In2OTi6 in P-3m1, No. 164 was studied in HISS, where its computed E_gap equals 0.00 eV.

Within TASK, orthorhombic germanium selenide (uniaxially strained by +0.5% along [010]) is found to have a computed E_gap of 1.47 eV. In the lab, unstrained GeSe (Pnma) shows a band gap of 1.2 eV (optical).